First-principles data

- BaSeO₄(100) (space group Pnma), 13.7 Å film: vdW-DF2 calculated minimum direct energy gap 3.364 eV
- akimotoite (MgSiO3) (space group R-3), (0001) surface, 9.1 Å film: PBE calculated minimum direct energy gap 4.125 eV; vs measured: bulk MgSiO3 (enstatite, Pbca): band gap = 8.8 eV (300 K, normal-incidence specular reflectance)
- Zn₃S₂Se(100) (space group Imm2), 5.8 Å film: PBE0@PBE calculated minimum direct energy gap 4.188 eV
- MoSSe (space group Cm), atomically thin sheet, 2 layers: LDA calculated minimum direct energy gap 1.271 eV
- GeSiO4 (space group P21), (001) surface, 21.1 Å film: HSE06@PBE calculated minimum direct energy gap 4.574 eV
- MgSiN₂ (space group R3m): HSE06@PBE calculated minimum direct energy gap 2.847 eV; vs measured: MgSiN2 (Pna21): smallest direct gap = 6.35 eV (film, optical transmittance)
- CuPt-ordered InGaP₂(11-20), 10.0 Å film: r2SCAN calculated minimum direct energy gap 1.615 eV; vs measured: bulk InGaP2 (CuPt-ordered, R3m): band gap = 1.8 eV (298 K, spontaneously ordered sample, approximate value)
- 4H-SnSe₂, atomically thin sheet, 3 layers: HSE06@PBE calculated minimum direct energy gap 1.364 eV; vs measured: bulk SnSe2 (CdI2 type (C6), P-3m1): smallest direct gap = 1.62 eV (direct transition, optical absorption)
- Li₂AgSb (space group Cmcm): HSE06@PBE calculated minimum direct energy gap 0.577 eV
- rhombohedral InSe, atomically thin sheet, 2 layers: HSE06@PBE calculated minimum direct energy gap 1.677 eV; vs measured: bulk InSe (rhombohedral, R3m): smallest direct gap = 1.35 eV
- NaAgClBr (space group R3m): LDA calculated minimum direct energy gap 1.999 eV
- Al2PAs (space group Pmn21): PBE calculated minimum direct energy gap 1.717 eV
- In₂GaAs₃(100) (space group Imm2), 4.3 Å film: PBEsol calculated minimum direct energy gap 1.747 eV
- hexagonal-diamond Ge(11-20), 10.0 Å film, hydrogen-capped: HSEsol calculated minimum direct energy gap 1.888 eV
- AlVO₄(100) (space group I-4m2), 5.5 Å film: PBEsol calculated minimum direct energy gap 0.775 eV
- alpha-quartz SiO₂: PBE0@PBE calculated minimum direct energy gap 8.604 eV; vs measured: SiO2 (P42/mnm): optical gap = 8.75 eV (single crystal, 290 K, optical absorption threshold)